DFT results

Formula  Symmetry  Case  Functional  Remark  Result  experimental value
NbZr₂N₃  P3̄m1  O atom occupying a N lattice site (O_N) (next to 6 Zr), site fraction 1/12  GGA-PBE  doubtful: it includes the strain energy of another functional's geometry  energy of substitution -1.38 eV  -
beta-tin-type InSb(100) slab  -  14.9 Å thick layer  r²SCAN  -  work function 4.31 eV  InSb (zincblende, F-43m): work function 4.8 eV (300 K)
Co₂CaAs₂(101) slab  I4/mmm  3.7 Å thick layer  DFT-LDA  doubtful: it includes the strain energy of another functional's geometry  surface energy σ 1.29 J m-2  -
SnOS  P213  (001) surface, 11.5 Å film  GGA-PBE  -  VBM depth below vacuum 6.23 eV  -
AlInScN₃(112̄0) slab  P3m1  9.4 Å thick layer  DFT-LDA  doubtful: it includes the strain energy of another functional's geometry  surface energy σ 2.25 J m-2  -
Ga₃PAsSb(112̄0) slab  P3m1  6.1 Å thick layer  PBE+D3(BJ)  doubtful: it includes the strain energy of another functional's geometry  surface energy σ 0.80 J m-2  -
MoW₂NbS₈  P3m1  neutral Mo-on-W antisite defect (Mo_W) (site 1 of 2), simulation box of 36 atoms  GFN1-xTB (tight binding)  -  density of states N(E) averaged over approximately EF ± 0.4 eV 0.247 states/eV per atom  -
InSc₂N₃  Immm  Ge atom occupying a N lattice site (Ge_N) (site 1 of 2), site fraction 1/15  SevenNet-l3i5 (machine-learned potential)  -  energy of substitution 4.21 eV  -
ordered Sn₀.₈₇₅Ge₀.₁₂₅  P4̄3m  Ga atom occupying a Ge lattice site (Ga_Ge), site fraction 1/4  DFT-LDA  doubtful  density of states N(E) averaged over approximately EF ± 0.4 eV 0.122 states/eV per atom  -
NbVO₄(100) slab  Imm2  7.9 Å thick layer  GGA-PBE  -  net magnetization 0.33 μB per atom  -
VTaTi₆C₄  Cm  Hf atom occupying a Ti lattice site (Hf_Ti) (site 4 of 4), site fraction 1/12  GGA-PBE  -  cell parameter a 10.54 Å; unit-cell edge length b 6.089 Å; unit cell dimension c 6.110 Å; average bond length at the dopant site (3 nearest neighbors) 2.235 Å; volumetric strain based on volume per atom 1.732 %  -
Ta₂Si₃C₅  P3m1  B atom occupying a C lattice site (B_C) (site 5 of 5), 5% B substitution  GGA-PBE  -  cell parameter a 3.205 Å; unit cell dimension c 13.58 Å; average bond length at the dopant site (4 nearest neighbors) 2.096 Å; volumetric strain based on volume per atom 0.703 %  -
ordered Al₀.₅Ga₁.₅O₃  R3  In atom occupying an Al lattice site (In_Al), site fraction 1/4  GGA-PBEsol  -  calculated largest spacing between adjacent energy levels near the Fermi level 2.893 eV; calculated electronic gap between occupied and empty levels 2.893 eV  Al0.5Ga1.5O3 (alloy, monoclinic beta, C2/m): band gap 5.15 eV (film, XPS energy loss onset)
Al₂NP  R3̄m  -  PET-OMAD-S (machine-learned potential)  -  average volume per atom 11.8 Å3/atom  -
Mn₃MgLi₂O₈  R3̄m  neutral vacant O site (Va_O) (next to 1 Li and 3 Mn), 28-site supercell, all Δμ = 0 relative to the elemental phases  WC  doubtful: it includes the strain energy of another functional's geometry  E_f 3.99 eV  -
Si8Ge6SnC  Cm  -  BLYP  -  density of states N(E) averaged over approximately EF ± 0.4 eV 0.091 states/eV per atom  -
PdFeZrSi₂(100) slab  I4̄m2  5.8 Å thick layer  GGA-PBE  doubtful  density of states N(E) averaged over approximately EF ± 0.2 eV 0.916 states/eV per atom  -
Co2Ni2CuPd3  Pmm2  -  GGA-PBE  -  density of states N(E) averaged over approximately EF ± 0.4 eV 1.180 states/eV per atom; spin polarization near EF -61.06 %; largest single-site spin moment (m_max) 1.870 μB; E_mix (ref. CoNiCu₂ and CoNiPd₂, both Pmm2) -28.77 meV/atom  -
wurtzite InAs(112̄0) slab  -  8.7 Å thick layer  GGA-PBE  -  nearest-neighbor distance averaged over all atoms 2.645 Å; geometric slab thickness excluding atomic radii 7.029 Å; minimum interatomic distance 2.628 Å  -
B20 OsSi(001) slab  -  9.6 Å thick layer  TPSS  doubtful: it includes the strain energy of another functional's geometry  surface energy σ 2.90 J m-2  -
B2 AlRh(110) slab  -  10.6 Å thick layer  optB88-vdW  -  work function 5.07 eV  -
Mn2SeSO8  Amm2  -  CHGNet 0.3.0 (machine-learned potential)  -  isotropic shear modulus μ (Hill approximation) 18.83 GPa; E_Hill 49.01 GPa; frequency of the highest optical mode at Γ in the computed cell 1002 cm^-1; E_mix (ref. MnSO₄ and MnSeO₄, both Cmcm) 1.860 meV/atom; Poisson's ratio from the Hill-averaged bulk and shear moduli 0.301; polycrystalline longitudinal sound velocity 4.268 km s⁻¹  -
ordered Cs₀.₅Li₀.₅Br  P4/nmm  -  PET-OMat-S (machine-learned potential)  -  average volume per atom 34.7 Å3/atom  -
NbHfCN  P4/mmm  neutral vacant N site (Va_N), 32-site supercell, all Δμ = 0 relative to the elemental phases  PET-MAD-S 1.6 (machine-learned potential)  -  E_f 2.93 eV  -
AlGaInSb₃  Imm2  neutral Sb self-interstitial (Sbᵢ), simulation box of 30 atoms  HSE  -  largest single-site spin moment (m_max) 0.160 μB  -
ordered Hf₀.₅Zr₀.₅N  P4/mmm  -  GGA-PBE  doubtful: it includes the strain energy of another functional's geometry  E_f -1.78 eV per atom  -
Ti₂CS MAX phase(112̄0) slab  -  6.3 Å thick layer  GGA-PBEsol  -  density of states N(E) averaged over approximately EF ± 0.2 eV 0.526 states/eV per atom  -
ordered ZnS₀.₅Se₀.₅  R3m  -  GGA-PBE  -  average volume per atom 21.8 Å3/atom  -
CaPd2P2  I4/mmm  neutral Ca vacancy, 25-atom cell, from the pure elements  r²SCAN  -  E_f 3.40 eV  -
L10 PdAu  P4/mmm  (110) surface, 10.0 Å film  GGA-PBE  doubtful  density of states N(E) averaged over approximately EF ± 0.2 eV 0.855 states/eV per atom  -
Cu₂Co₃(001) slab  C2/m  3.9 Å thick layer  GGA-PBEsol  -  net magnetization 1.01 μB per atom  -
HfZrO4  P-4m2  neutral Hf vacancy, 24-atom cell, from the pure elements  DFT-LDA  doubtful: it includes the strain energy of another functional's geometry  E_f 17.74 eV  -